{"compound": "alpha-Sn", "space_group": "Fd-3m", "system": "(110) surface, 11.5 Å film, hydrogen-capped", "method": "DFT (PBEsol)", "film thickness t between the outermost non-hydrogen atom centers [Å]": 9.117, "smallest separation between two non-hydrogen atoms [Å]": 2.800}
{"compound": "monoclinic ReWMo2P4I4", "space_group": "Pm, monoclinic", "method": "rev-vdW-DF2", "remark": "doubtful: the cell and its end members may not have kept one structure", "ΔH_mix relative to WMoP2I2 (Pmc21) and ReMoP2I2 (Pmc21) [meV atom⁻¹]": -1.595}
{"compound": "tetragonal Mn2FeCo5", "space_group": "I4/mmm, tetragonal", "method": "DFT (PBE)", "remark": "doubtful: it includes the strain energy of another functional's geometry", "ΔH_mix relative to MnFe3 (P4/mmm) and MnCo3 (P4/mmm) [meV atom⁻¹]": -45.44}
{"compound": "orthorhombic MnRuP2", "space_group": "Pmn21, orthorhombic", "method": "MACE-MPA-0 (machine-learned potential)", "polycrystalline shear modulus in the Voigt-Reuss-Hill approximation [GPa]": 104.1, "E_Hill [GPa]": 264.0, "isotropic Poisson ratio (VRH)": 0.268, "longitudinal sound velocity v_l (polycrystalline) [km s⁻¹]": 6.726, "transverse elastic wave velocity in the polycrystal [km s⁻¹]": 3.788, "Debye temperature from elastic constants [K]": 541.1}
{"compound": "rhombohedral ordered Mg0.5Hg0.5S", "space_group": "R3m, rhombohedral", "method": "HSE06@PBE", "calculated E_g^dir [eV]": 1.777}
{"compound": "rhombohedral ordered In1.5Ga0.5O3", "space_group": "R3, rhombohedral", "system": "Ti substituting for Ga, 1 out of 4", "method": "DFT-LDA", "remark": "doubtful: it includes the strain energy of another functional's geometry", "substitutional energy [eV]": -3.05}
{"compound": "trigonal Al2NP", "space_group": "P3m1, trigonal", "system": "Si substituting for P, 1 out of 9", "method": "DFT-LDA", "remark": "doubtful: it includes the strain energy of another functional's geometry", "substitutional energy [eV]": 2.29}
{"compound": "monoclinic YScNb2O8", "space_group": "P2, monoclinic", "method": "MACE-MPA-0+D3(BJ) (machine-learned potential)", "V/N [A^3/atom]": 12.2}
{"compound": "hexagonal Rb3Cr2Cl9", "space_group": "P63/mmc, hexagonal", "method": "PBEsol+U", "largest local magnetic moment (spin contribution) [μ_B]": 2.979}
{"compound": "zinc-blende CuCl", "space_group": "F-43m", "system": "Br substituting for Cl, 1 in 16", "method": "DFT (PBEsol)", "substitutional energy [eV]": 0.20}
{"compound": "cubic SrF2", "space_group": "Fm-3m, cubic", "system": "(111) surface, film 10.1 angstroms in thickness", "method": "HSE06@PBE", "electron affinity [eV]": 1.17}
{"compound": "trigonal Mg2ZnO3", "space_group": "P-3m1, trigonal", "system": "neutral interstitial H atom, 24-atom supercell under +3% (0001) biaxial strain ({111} of the parent cubic lattice), pure-element chemical potentials", "method": "LAK", "remark": "doubtful: it includes the strain energy of another functional's geometry", "energy of formation [eV]": 3.46}
{"compound": "trigonal Rh3Si2", "space_group": "P-3m1, trigonal", "system": "(0001) surface, film 5.0 angstroms in thickness", "method": "optB88-vdW", "remark": "doubtful: it includes the strain energy of another functional's geometry", "surface energy per unit area [J m-2]": 1.85}
{"compound": "hexagonal Ca6Ag6As5P", "space_group": "P-6, hexagonal", "method": "PET-OMat-S (machine-learned potential)", "V/N [A^3/atom]": 21.6}
{"compound": "HfMoN2", "space_group": "P-6m2", "method": "DFT (PBEsol)", "Debye temperature from elastic constants [K]": 504.8}
{"compound": "Cu2GeSe3", "space_group": "Cc", "system": "neutral Cu vacancy (site 1 of 2), 36-atom cell, from the pure elements", "method": "r²SCAN+D3(BJ)", "remark": "doubtful: it includes the strain energy of another functional's geometry", "energy of formation [eV]": 0.36}
{"compound": "orthorhombic TiTa", "space_group": "Cmmm, orthorhombic", "system": "(100) surface, film 8.1 angstroms in thickness", "method": "DFT (PBE)", "E_vac − E_F [eV]": 3.54}
{"compound": "orthorhombic CoNiSi2", "space_group": "Pmc21, orthorhombic", "system": "(010) surface, film 5.8 angstroms in thickness", "method": "DFT-LDA", "density of electronic states g(E) within roughly 0.2 eV on either side of the Fermi level [states/eV per atom]": 0.781}
{"compound": "trigonal Co2GaAl2", "space_group": "P3m1, trigonal", "system": "Zn substituting for Al (6-fold site), 1 out of 12", "method": "DFT (PBEsol)", "substitutional energy [eV]": 0.98}
{"compound": "cubic CoAl3", "space_group": "Pm-3m, cubic", "system": "(111) surface, film 6.5 angstroms in thickness", "method": "DFT (PBE)", "remark": "doubtful: it includes the strain energy of another functional's geometry", "surface energy per unit area [J m-2]": 0.83}
{"compound": "tetragonal PdPtS2", "space_group": "I4122, tetragonal", "method": "r²SCAN+rVV10", "ΔH_f [eV/atom]": -0.54}
{"compound": "Pd4GeSi3", "space_group": "Pm", "method": "DFT-LDA", "density of electronic states g(E) within roughly 0.4 eV on either side of the Fermi level [states/eV per atom]": 0.262}
{"compound": "MnFe5", "space_group": "P-3m1", "method": "PET-OMat-S (machine-learned potential)", "ΔH_f [eV/atom]": 0.04}
{"compound": "TaMo3N4", "space_group": "C2/m", "method": "optB86b-vdW", "density of electronic states g(E) within roughly 0.4 eV on either side of the Fermi level [states/eV per atom]": 0.439}
{"compound": "orthorhombic ordered Hf0.5Ti0.5GeSi", "space_group": "F222, orthorhombic", "system": "(110) surface, film 4.4 angstroms in thickness", "method": "DFT (PBE)", "calculated bandgap energy [eV]": 0.00}
{"compound": "macedonite (PbTiO3)", "system": "In substituting for Pb, with 25% indium", "method": "LDA+U", "total spin moment per cell [μ_B]": 0.969, "largest local magnetic moment (spin contribution) [μ_B]": 0.466}
{"compound": "orthorhombic ordered TaAs0.5P0.5", "space_group": "Imm2, orthorhombic", "system": "Hf substituting for Ta (next to 2 As and 4 P), with 25% hafnium", "method": "r2SCAN meta-GGA", "remark": "doubtful", "density of electronic states g(E) within roughly 0.4 eV on either side of the Fermi level [states/eV per atom]": 0.378}
{"compound": "orthorhombic ordered Sn0.25Ge0.75", "space_group": "Pmn21, orthorhombic", "method": "DFT (PBEsol)", "remark": "doubtful: it includes the strain energy of another functional's geometry", "ΔH_f [eV/atom]": 0.06}
{"compound": "monoclinic MnNiCl2Br2", "space_group": "C2/m, monoclinic", "system": "two-dimensional structure, 2L", "method": "rVV10", "valence band maximum below the vacuum level [eV]": 5.92}
{"compound": "tetragonal Ga2AlN3", "space_group": "I-4m2, tetragonal", "method": "HSE06@PBE", "calculated widest band gap in the vicinity of the Fermi level [eV]": 3.518, "calculated ε(lowest unoccupied) − ε(highest occupied) [eV]": 3.518, "experiment": "Ga2AlN3 (alloy, P63mc): band gap 4.09 eV (film, photoluminescence peak)"}
{"compound": "Sn3Se2Te", "space_group": "Immm", "system": "(100) surface, 6.5 Å film", "method": "r2SCAN meta-GGA", "mean nearest-neighbour distance [Å]": 2.914, "geometric slab thickness excluding atomic radii [Å]": 4.366, "shortest nearest-neighbor distance [Å]": 2.842}
{"compound": "hexagonal MoN", "space_group": "P63/mmc, hexagonal", "system": "neutral Mo vacancy defect (site 1 of 2), 32-site supercell, μ_Mo at the Mo-rich limit", "method": "DFT (PBE)", "remark": "doubtful: it includes the strain energy of another functional's geometry", "energy of formation [eV]": 0.62}